First-principles data

2H β-gallium selenide, at 1 GPa
functional: evGW@r2SCAN
calculated bandgap: 2.11 eV
experiment: GaSe (hexagonal, P63/mmc) at ambient pressure: band gap 2.09 eV

W3Cu2Al3 [P3m1]
functional: TM
calculated bandgap: 0.00 eV

monoclinic Au4H4SeS3 [Cm, monoclinic], -0.8% biaxial strain in the (100) plane
functional: HSE06+D3(BJ)
calculated bandgap: 2.33 eV

1T-SnSe2 [P-3m1], +4.5% shear strain between [11-20] and [1-100]
functional: DD-r2SCANH
calculated bandgap: 1.33 eV
experiment: SnSe2 (P-3m1): band gap 1.0 eV (n-type)

Zr3BC3 [P4/mmm]
functional: WC
calculated bandgap: 0.00 eV

monoclinic BiInS3 [P21/m, monoclinic]
functional: r2SCAN+D4+SOC
calculated bandgap: 1.05 eV
experiment: BiInS3 (Pnma): band gap 1.3 eV (film, 500 nm, optical absorption)

cubic RhSn2 [Fm-3m, cubic], +2% biaxial strain in the (001) plane
functional: DFT-HSE06
calculated bandgap: 0.00 eV
experiment: unstrained RhSn2 (C16, I4/mcm): band gap 0 eV (a metal, no gap)

orthorhombic AlB2N3 [Cmc21, orthorhombic], at 4 GPa
functional: GW (G₀W₀@r2SCAN)
calculated bandgap: 6.15 eV

SnGe4O9 [C2]
functional: DFT-HSE06
calculated bandgap: 4.72 eV

rhombohedral Ru2AlCu [R-3m, rhombohedral]
functional: DFT-HSE06
calculated bandgap: 0.00 eV

tetragonal silver aluminum selenide (AgAlSe2) [P-4m2, tetragonal], -1.2% biaxial strain in the (001) plane
functional: DFT-HSE06
calculated bandgap: 1.89 eV
experiment: unstrained AgAlSe2 (I-42d): band gap 2.55 eV

triclinic Ga2Si2S3O3 [P1, triclinic]
functional: optB88-vdW
calculated bandgap: 1.97 eV

triclinic Na2PtI4Br2 [P-1, triclinic]
functional: r2SCAN+D3(BJ)
calculated bandgap: 1.25 eV

beta-tungsten, +2.4% biaxial strain in the (110) plane, other dimensions held
functional: DFT-HSE06
calculated bandgap: 0.00 eV
experiment: unstrained W (β, Pm-3n): band gap 0 eV (a metal, no gap)

orthorhombic Pt3Cu2Ge [Cmmm, orthorhombic], on the lattice of Ni3Cu2Ge
functional: DFT (LDA)
calculated bandgap: 0.00 eV

VW [Cmmm], on the lattice of TaW
functional: DFT-PBEsol
calculated bandgap: 0.00 eV